Simulation summary

* Zr3TiC2Pb2 [P3m1]: r²SCAN second-order elastic constant C33 223.4 GPa, second-order elastic constant C44 73.17 GPa, Poisson's ratio (Voigt–Reuss–Hill average) 0.244, vL (polycrystal) 5.084 km s⁻¹, polycrystalline transverse sound velocity 2.959 km s⁻¹, ΘD (elastic) 373.6 K
* C4Cl6 [#12]: DD-PBE0 computed direct gap Eg,dir 7.807 eV
* TaMoIr2Co4 [#65], -1.5% uniaxial strain parallel to [001]: PBEsol d_max from Co to its first coordination shell 2.651 Å, mean transverse strain ε_trans 0.516 %
* Ta2Mo9 [#12]: r²SCAN cell parameter a 16.22 Å, length of lattice vector b 3.176 Å, unit-cell edge length c 7.110 Å, ρ_calc 11.51 g/cm3, ⟨dNN⟩ 2.729 Å, angle between the a and c axes of the conventional cell 105.1 deg
* CaO6I2 [C2/c]: PBEsol mean atomic volume 15.1 Å3/atom [measured: CaO6I2 (P21/c): volume 15.66 Å³/atom (diffraction)]
* Ti2Cu3 [#139], +1% equibiaxial strain in (001), other strain components zero: PBEsol mean density of states in a window of roughly ±0.2 eV centred on EF 0.939 states/eV per atom, spin polarization around the Fermi energy -1.91 %, highest spin moment of any atom 0.261 Bohr magnetons, E_strained − E_unstrained 2.592 meV per atom, mean in-plane stress σ∥ (positive = tensile) 3.069 GPa
* TeAsBr [#11]: rev-vdW-DF2 (remark: without LO-TO splitting) highest phonon wavenumber at q = 0 (without LO–TO splitting) 219 1/cm
* CrPt5 [#123]: optB86b-vdW (remark: doubtful: it includes the strain energy of another functional's geometry) ΔEf -0.11 eV/atom
* Chevrel-phase UMo6S8, (10-10) in-plane biaxial strain of +1%: PBEsol magnetic moment 0.13 μB/atom
* Ge4SnSTe4 [R-3m]: r²SCAN mean atomic volume 26.1 Å3/atom
* Mg3Cu4Sn [I4/mmm], on the lattice of Mg3Cu4Al: r²SCAN K0 112 GPa
* Li2MoS4 [#227]: B3PW91 computed direct gap Eg,dir 2.043 eV
* SrPdCoAl5 [#44]: r2SCAN+rVV10 computed energy band gap 0.00 eV
* ScBiSeTe2 [R-3m]: rev-vdW-DF2 ΔEf -0.80 eV/atom
* Ti2Sn3S5Se5 [#8], (001) in-plane biaxial strain of +4.5%: PBE0 computed direct gap Eg,dir 1.516 eV
* Mg3Hg4Se7 [#160], ordering with R3m symmetry, 43% of pairs unlike: HSE06 mean atomic volume 28.1 Å3/atom